Simulation summary

ordered Al₀.₂₅Ga₀.₇₅N (#156), -2.25% strain applied along the [112̄0] axis
functional: DFT (PBEsol)
lowest zone-centre optic mode frequency (negative when imaginary): 103.7 cm-1

Mg3GeO4 (Cm), +3% biaxial strain in the (010) plane
functional: rev-vdW-DF2
strain-induced change in total energy: 8.344 meV atom⁻¹
average in-plane stress (tensile positive): 3.866 GPa

PdTe₂ (#205), under 1 GPa
functional: PET-MAD-S 1.6 (machine-learned potential)
V/N: 24.9 Å³ per atom
measured: PdTe2 (P-3m1) at ambient pressure: volume 23.90 Å³/atom (113 K, diffraction)

ScAu₂ (#227)
functional: r2SCAN meta-GGA
V/N: 19.3 Å³ per atom

rhombohedral Bi (R-3m)
functional: PET-OMat-S (machine-learned potential)
largest normal-mode wavenumber at the simulation cell's Brillouin-zone center: 93.15 cm-1

Sn₂SbVO₆ (#38), at the lattice parameters of Sn₂SbNbO₆
functional: LDA+U
conduction-band effective mass: 0.48 m0

La₂ScAlO₆ (#148), -0.8% biaxial strain parallel to (0001)
functional: DFT (PBEsol)
calculated VBM–CBM gap: 4.46 eV

ZnSiS₃ (#9), +3% strain applied along the [001] axis
functional: DFT (PBEsol)
lattice constant a: 6.215 Å
unit-cell edge length b: 10.95 Å
c-axis lattice parameter: 6.238 Å
ρ: 3.062 g/cc
mean nearest-neighbour distance: 2.140 Å
shortest bond length from S to its first coordination sphere: 2.049 Å

BaPbHfZrO6 (Pmmm), +1.5% biaxial strain in the (001) plane
functional: DFT (PBEsol)
calculated VBM–CBM gap: 3.30 eV

CrTaSe4, sheet
functional: DFT (PBE)
calculated VBM–CBM gap: 0.00 eV

In₂AlGaS₆ (#187)
functional: DFT (PBEsol)
V/N: 20.6 Å³ per atom

ordered EuIn₀.₅Al₁.₅ (#166)
functional: MACE-MPA-0 (machine-learned potential)
K0: 46 GPa

Cs2InFeF6 (Fm-3m)
functional: PBE+U
total magnetic moment per atom: 0.00 Bohr magnetons per atom

ordered Ge₀.₅Si₁.₅C₃ (#160)
functional: DFT-LDA
V/N: 9.6 Å³ per atom

LaIr3Si2 (P6/mmm)
functional: DFT (PBE)
calculated VBM–CBM gap: 0.00 eV

C₃Si (#115)
functional: PET-OMAD-S (machine-learned potential)
Voigt–Reuss–Hill shear modulus: 245.3 GPa
VRH Young's modulus: 565.3 GPa
C11: 618.6 GPa
C12: 8.49 GPa
C13: 131.2 GPa
C33: 685.3 GPa

ordered Nb₀.₅Ta₀.₅Si₂ (#22)
functional: DFT-LDA
V/N: 14.2 Å³ per atom

ScAlN₂O₈ (#5), at the lattice parameters of GaAlN₂O₈
functional: DFT (PBE)
mean nearest-neighbour distance: 1.462 Å
average Sc-site bond length (4 nearest neighbors): 2.082 Å

TiMoN2 (Cc)
functional: r2SCAN meta-GGA
calculated VBM–CBM gap: 0.00 eV

Cd₂MgZnS₂Se₂ (#42), -0.8% strain applied along the [010] axis
functional: DFT (PBE)
V/N: 25.5 Å³ per atom

K₂PtH₄ (#139), -0.8% strain applied along the [100] axis
functional: r2SCAN meta-GGA
calculated minimum direct energy gap: 3.022 eV

MgZnTe2 (P3m1), +4.5% biaxial strain in the (11-20) plane
functional: revPBE
calculated minimum direct energy gap: 1.086 eV

Pb₂SnTiO₆ (#99)
functional: GW (G₀W₀@PBE)
calculated VBM–CBM gap: 3.26 eV

beta-K₂CO₃
functional: WC
calculated VBM–CBM gap: 3.78 eV